DFT results

At the LDA level, PdMn (P4/mmm, no. 123) (remark: not the ground state) shows a net magnetic moment μ of 2.14 μ_B/atom.
At the HISS level, AgDySb₂ (P4/nmm, no. 129) shows a net magnetic moment μ of 1.24 μ_B/atom. In experiments on it, the saturation moment per atom is 2.525 μB (in a saturating field, in the basal plane, 2 K, magnetisation).
According to HSEsol, TiLiSi₂O₆ pyroxene has a net magnetic moment μ of 0.10 μ_B/atom.
At the LDA level, a thin (0001)-oriented layer of La (~15 Å thick, outermost La replaced by Ce) shows a net magnetic moment μ of 0.34 μ_B/atom.